Simulation summary

Task: estimate the optPBE-vdW result for Ag₂Cu₃In (C2, no. 5).
Answer: volume per atom 16 Å^3/atom

Q: What does PET-MAD-S 1.6+D3(BJ) (machine-learned potential) give for carbon disulfide (Cmce, no. 64) (P = 0.5 GPa) (remark: doubtful: it relaxed to a cell whose proportions differ from the given one's by over 8%)?
A: The volume per atom is 23 Å^3/atom.

Q: What does PET-OMAD-S (machine-learned potential) give for InPt₂Zr (P4/mmm, no. 123)?
A: The volume per atom is 18 Å^3/atom.

Task: estimate the PET-OMat-S (machine-learned potential) result for Mn2Ga2AlIn (Amm2).
Answer: volume per atom 17 Å^3/atom

Task: estimate the PBEsol result for Al₈Cu₃Nb (C222, no. 21) (P = 12 GPa).
Answer: volume per atom 14 Å^3/atom

Q: What does HSE06 give for FHOZn (Pmn2₁, no. 31)?
A: The volume per atom is 9 Å^3/atom.
Experimentally, FHOZn (Pnma) has a volume of 9.38 Å³/atom (diffraction).

Task: estimate the PBEsol result for scandium digermanide (Cmcm, no. 63).
Answer: volume per atom 18 Å^3/atom

Q: What does PBEsol give for Hf6Co4Cu5Au (Amm2) (-1.6% uniaxial strain along [001])?
A: The volume per atom is 15 Å^3/atom.

Task: estimate the PET-OMat-S (machine-learned potential) result for C₅Mo₂Ti₂W (R3m, no. 160) (-1.2% equibiaxial strain in (0001)).
Answer: volume per atom 10 Å^3/atom

Q: What does PBEsol give for Sc6CuTeSe (P-62m)?
A: The volume per atom is 20 Å^3/atom.

Q: What does PET-OMAD-S (machine-learned potential) give for Ge₅MoSiTi₂ (C2, no. 5)?
A: The volume per atom is 15 Å^3/atom.

Q: What does HSE06 give for AuLiP₂Sr₂ (Pmm2, no. 25)?
A: The volume per atom is 23 Å^3/atom.